DFT results

When hexagonal NbMo3Te8 in No. 187 is calculated with DFT (LDA), the mean atomic volume is 24.7 Å³ per atom. We ran DFT-PBEsol on trigonal InBNSb in No. 156 and found that its mean atomic volume is 17.2 Å³ per atom. When Hg5Se4Te in I-4m2 is calculated with DFT (LDA), the mean atomic volume is 29.3 Å³ per atom. We ran DFT-PBE on nitratine (NaNO3) in R-3c and found that its mean atomic volume is 13.1 Å³ per atom. Experimentally, it has a volume of 12.50 Å³/atom (diffraction). When trigonal Ni3AgInBi in No. 156 is calculated with PET-OMat-S (machine-learned potential), the mean atomic volume is 16.0 Å³ per atom. We ran DFT-PBE on tetragonal Ba2FeTaO6 in No. 123 ((001)-plane biaxial strain: -1%) (remark: not the ground state) and found that its mean atomic volume is 13.7 Å³ per atom. When Hg2BeS2Se in I-4m2 is calculated with DFT-PBEsol, the mean atomic volume is 22.1 Å³ per atom. When hexagonal Pd6InBBi in No. 174 is calculated with DFT-r2SCAN, the mean atomic volume is 15.9 Å³ per atom. When trigonal Sn2SeTe3 in No. 156 is calculated with rev-vdW-DF2, the mean atomic volume is 30.6 Å³ per atom. We ran PET-MAD-S 1.6 (machine-learned potential) on monoclinic InGaPAs in No. 8 ((001)-plane biaxial strain: -1.5%) and found that its mean atomic volume is 23.7 Å³ per atom. We ran PBE+D3(BJ) on monoclinic CdZn3O4 in No. 8 and found that its mean atomic volume is 13.2 Å³ per atom. When tetragonal Ba4HfZrPb2O12 in No. 123 is calculated with DFT-PBE, the mean atomic volume is 15.6 Å³ per atom. When orthorhombic Ta3WMo2 in No. 38 (uniaxially strained by -1.5% along [010]) is calculated with PET-OMat-S (machine-learned potential), the mean atomic volume is 16.9 Å³ per atom. We ran MACE-MPA-0+D3(BJ) (machine-learned potential) on cubic SrCaHfSnO6 in No. 216 and found that its mean atomic volume is 13.5 Å³ per atom. When LiSrTiH6 in F-43m (-3% uniaxial strain along [111]) is calculated with DFT-PBEsol, the mean atomic volume is 12.0 Å³ per atom. We ran DFT (LDA) on 10H-ZnS (P63mc starting geometry) and found that its mean atomic volume is 18.7 Å³ per atom. When it is measured, the volume is 19.76 Å³/atom (10-layer polytype, diffraction). We ran GFN1-xTB (tight binding) on monoclinic GeSi5N8 in No. 6 ((001)-plane biaxial strain: -0.75%) and found that its mean atomic volume is 11.5 Å³ per atom. When cubic perovskite SrFeO3 in No. 221 is calculated with DFT-PBEsol, the mean atomic volume is 10.9 Å³ per atom. When Al in Fm-3m (at 8 GPa) is calculated with DFT-PBEsol, the mean atomic volume is 14.9 Å³ per atom. In the lab, Al (Fm-3m) at ambient pressure shows a volume of 16.41 Å³/atom (diffraction). When cubic perovskite PbTiO3 is calculated with DFT-PBEsol, the mean atomic volume is 12.2 Å³ per atom. Experimentally, PbTiO3 (P4mm) has a volume of 12.62 Å³/atom (298 K, diffraction). We ran PET-OMat-S+D3(BJ) (machine-learned potential) on HfZrS4 in C2/m (+0.5% biaxial strain in the (100) plane) and found that its mean atomic volume is 21.8 Å³ per atom. We ran SevenNet-l3i5 (machine-learned potential) on hexagonal Zr5AgSb3 in No. 193 and found that its mean atomic volume is 21.7 Å³ per atom. We ran GFN1-xTB (tight binding) on orthorhombic NbMo3Se8 in No. 25 (remark: doubtful: it relaxed to a cell whose proportions differ from the given one's by over 8%) and found that its mean atomic volume is 19.2 Å³ per atom. When rhombohedral Ru4GeSi3 in No. 146 is calculated with DFT-PBE, the mean atomic volume is 13.6 Å³ per atom. We ran Stillinger-Weber (force field) on monoclinic Cd3ZnSe4 in No. 7 and found that its mean atomic volume is 26.4 Å³ per atom. When trigonal Ga4Al2N5P in No. 156 ((0001)-plane biaxial strain: -1.2%) is calculated with PET-OMAD-S (machine-learned potential), the mean atomic volume is 12.0 Å³ per atom. We ran optB88-vdW on hexagonal SiGe in No. 194 and found that its mean atomic volume is 19.3 Å³ per atom. When trigonal Mg4S3Te in No. 156 is calculated with DFT-PBEsol, the mean atomic volume is 24.9 Å³ per atom. When triclinic InGaSb2 in No. 1 (ordered Cm structure with 58% unlike-atom pairs) is calculated with DFT-PBEsol, the mean atomic volume is 31.6 Å³ per atom. We ran DFT-PBEsol on trigonal NaLi2H3 in No. 164 (uniaxially strained by +2% along [11-20]) and found that its mean atomic volume is 10.0 Å³ per atom. When trigonal AuAg2Sb in No. 156 is calculated with RPBE, the mean atomic volume is 21.1 Å³ per atom. We ran DFT-PBE on rhombohedral In6AlAs4Sb3 in No. 160 ((0001)-plane biaxial strain: -2%) and found that its mean atomic volume is 30.7 Å³ per atom.